Crystal	Symmetry	Case	measured	Theory	Remark	Result
orthorhombic Mo3WS6Se2	Imm2	-	-	r2SCAN+D3(BJ)	-	me* 0.62 m_0
Co3NiAl4	P3m1	-	-	PBEsol+SOC	-	computed E_gap 0.0 eV
cubic In2O	Fd-3m	-	-	WC	-	volume 60 Å3/atom
monoclinic MgKSbBr2Cl4	C2	-	-	DFT (LDA)	doubtful	harmonic average of the effective mass of holes over crystal directions 3.528 m_0
monoclinic Cu2SiSeS2	Cc	-	-	DFT (LDA)	-	E_form -0.4 eV per atom
hexagonal SrKCO3F	P-6m2	-3% biaxial strain in the (0001) plane	unstrained SrKCO3F (P-6m2): size of the birefringence = 0.1049 (at 1064 nm, refractive indices measured at five wavelengths)	DFT (PBEsol)	-	lowest ω_opt(Γ) (< 0 if imaginary) 58.50 cm^-1; mean electronic dielectric constant ε∞ 2.417; polarization-averaged long-wavelength refractive index 1.555; signed birefringence (nε − nω) -0.126
trigonal Pt3SnTe8	P-3m1	-	-	SG4	-	mean density of states in a window of roughly ±0.4 eV centred on EF 0.407 states/eV per atom
AlNb3	Immm	on the lattice of AlW3	-	LAK	-	mean density of states in a window of roughly ±0.2 eV centred on EF 0.913 states/eV per atom; Fermi velocity averaged over the Fermi surface 3.662 10⁵ m/s